Simulation summary

PBE gives L12 ScGa₃ in Pm3̄m ((111) biaxial strain, ε = -1.5%) an electronic DOS in a window of about ±0.2 eV centered on the Fermi energy of 0.437 states/eV per atom, an elastic strain energy of 3.818 meV atom⁻¹ and an average in-plane stress (σ_xx + σ_yy)/2 (tensile > 0) of -2.163 GPa.
r2SCAN gives cubic Au-Ga compound AuGa₂ in Fm3̄m (-1.2% [001] uniaxial strain) an electronic DOS in a window of about ±0.2 eV centered on the Fermi energy of 0.288 states/eV per atom, an average Fermi velocity of 11.66 10⁵ m/s, a directionally averaged bare plasma frequency of 7.715 eV, an ω_p (basal plane) of 7.781 eV, an intraband plasma energy for polarisation parallel to the c axis of 7.583 eV and a ρ_0λ averaged over transport directions of 10.69 10⁻¹⁶ Ω m².
revPBE gives fcc silver ((001) biaxial strain, ε = +1.5%) an electronic DOS in a window of about ±0.2 eV centered on the Fermi energy of 0.275 states/eV per atom, an average Fermi velocity of 14.08 10⁵ m/s, a directionally averaged bare plasma frequency of 8.977 eV, an ω_p (basal plane) of 8.982 eV, an intraband plasma energy for polarisation parallel to the c axis of 8.968 eV and a ρ_0λ averaged over transport directions of 8.812 10⁻¹⁶ Ω m². In experiments on unstrained Ag (Fm-3m), the plasma energy is 9.2 eV (optical constants), the plasma energy is 8.88 eV (Drude fit to reflectance) and the plasma energy is 9.17 eV (Drude fit to measured dielectric function).
PBE predicts that L10 AuCu in P4/mmm has an electronic DOS in a window of about ±0.2 eV centered on the Fermi energy of 0.307 states/eV per atom.
LDA predicts that LiCu2Ge in Fm-3m has an electronic DOS in a window of about ±0.2 eV centered on the Fermi energy of 0.222 states/eV per atom and an average Fermi velocity of 11.06 10⁵ m/s.
r2SCAN predicts that L11 NiCu in R3̄m has an electronic DOS in a window of about ±0.2 eV centered on the Fermi energy of 0.796 states/eV per atom and an average Fermi velocity of 3.709 10⁵ m/s.
LDA predicts that hexagonal zirconium molybdenum carbide ZrMoC₂ in P6̄m2 has an electronic DOS in a window of about ±0.2 eV centered on the Fermi energy of 0.197 states/eV per atom and an average Fermi velocity of 4.423 10⁵ m/s.
WC gives L12 ScAl3 in Pm-3m (on the lattice of ScGa3) an electronic DOS in a window of about ±0.2 eV centered on the Fermi energy of 0.309 states/eV per atom.
LDA gives tetragonal diplatinum silicide ((001) biaxial strain, ε = +1%) an electronic DOS in a window of about ±0.2 eV centered on the Fermi energy of 0.281 states/eV per atom, an average Fermi velocity of 9.333 10⁵ m/s, an elastic strain energy of 3.185 meV atom⁻¹ and an average in-plane stress (σ_xx + σ_yy)/2 (tensile > 0) of 3.357 GPa.
r2SCAN predicts that hexagonal molybdenum carbide MoC₂ in P6/mmm (same cell size and shape as MoB₂) has an electronic DOS in a window of about ±0.2 eV centered on the Fermi energy of 0.688 states/eV per atom and an average Fermi velocity of 6.169 10⁵ m/s.
LDA gives cubic W-Cu compound W₃Cu in Pm3̄m an electronic DOS in a window of about ±0.2 eV centered on the Fermi energy of 0.521 states/eV per atom and an average Fermi velocity of 6.508 10⁵ m/s.
r2SCAN gives trigonal Rh-Cu-Al compound RhCuAl₂ in P3m1 (same cell size and shape as AgCuAl₂) (remark: doubtful) an electronic DOS in a window of about ±0.2 eV centered on the Fermi energy of 0.495 states/eV per atom.
PBEsol gives trigonal ordered GaP₀.₅Sb₀.₅ in P3m1 an electronic DOS in a window of about ±0.2 eV centered on the Fermi energy of 0.055 states/eV per atom, a Voigt–Reuss–Hill shear modulus of 36.53 GPa, a VRH-averaged elastic modulus E of 91.89 GPa, an elastic constant C11 of 113.8 GPa, an elastic constant C12 of 41.92 GPa and an elastic constant C13 of 28.24 GPa.
WC gives trigonal tungsten molybdenum carbide WMoC in P3m1 an electronic DOS in a window of about ±0.2 eV centered on the Fermi energy of 0.470 states/eV per atom and an average Fermi velocity of 6.469 10⁵ m/s.
optB88-vdW predicts that Sc3AlC in Pm-3m (on the lattice of Ti3AlC) (remark: doubtful) has an electronic DOS in a window of about ±0.2 eV centered on the Fermi energy of 0.214 states/eV per atom.
PBEsol predicts that IrO2 in P42/mnm (+2.4% biaxial strain in the (001) plane) has an electronic DOS in a window of about ±0.2 eV centered on the Fermi energy of 0.504 states/eV per atom, a directionally averaged bare plasma frequency of 3.817 eV, an ω_p (basal plane) of 4.159 eV, an intraband plasma energy for polarisation parallel to the c axis of 3.020 eV, a ρ_0λ averaged over transport directions of 12.13 10⁻¹⁶ Ω m² and a ρλ perpendicular to the c-axis of 10.65 10⁻¹⁶ Ω m².
PBE predicts that YTe in P-6m2 has an electronic DOS in a window of about ±0.2 eV centered on the Fermi energy of 1.352 states/eV per atom and an average Fermi velocity of 2.678 10⁵ m/s.
PBEsol gives cubic magnesium platinum antimonide MgPtSb in F4̄3m (same cell size and shape as MgAgSb) an electronic DOS in a window of about ±0.2 eV centered on the Fermi energy of 0.429 states/eV per atom and an average Fermi velocity of 7.572 10⁵ m/s.
vdW-DF-cx gives osbornite (titanium nitride) (P = 10 GPa) an electronic DOS in a window of about ±0.2 eV centered on the Fermi energy of 0.391 states/eV per atom and an average Fermi velocity of 7.501 10⁵ m/s.
r2SCAN predicts that ZrW2 in Fd-3m has an electronic DOS in a window of about ±0.2 eV centered on the Fermi energy of 0.400 states/eV per atom.
PBEsol predicts that C54-titanium disilicide (+1.5% [010] uniaxial strain) has an electronic DOS in a window of about ±0.2 eV centered on the Fermi energy of 0.366 states/eV per atom, a directionally averaged bare plasma frequency of 5.143 eV, a ρ_0λ averaged over transport directions of 12.06 10⁻¹⁶ Ω m², an elastic strain energy of 3.076 meV atom⁻¹ and a uniaxial stress (+ tensile, − compressive) of 4.723 GPa. In experiments on unstrained TiSi2 (Fddd), the plasma energy is 4.2 eV (Drude fit to optical constants).
AM05 predicts that hexagonal Y-Pt compound YPt₅ in P6/mmm (same cell size and shape as YCu₅) has an electronic DOS in a window of about ±0.2 eV centered on the Fermi energy of 0.613 states/eV per atom.
RPBE gives tetragonal LaC2 in I4/mmm (+1% uniaxial strain along [110]) an electronic DOS in a window of about ±0.2 eV centered on the Fermi energy of 0.345 states/eV per atom and an average Fermi velocity of 6.991 10⁵ m/s.
PBEsol gives AlB2-type scandium diboride (+3% [112̄0]/[0001] shear strain) an electronic DOS in a window of about ±0.2 eV centered on the Fermi energy of 0.307 states/eV per atom, an average Fermi velocity of 6.059 10⁵ m/s, a directionally averaged bare plasma frequency of 5.662 eV, a ρ_0λ averaged over transport directions of 9.705 10⁻¹⁶ Ω m², an elastic strain energy of 5.337 meV atom⁻¹ and a shear stress of 5.851 GPa.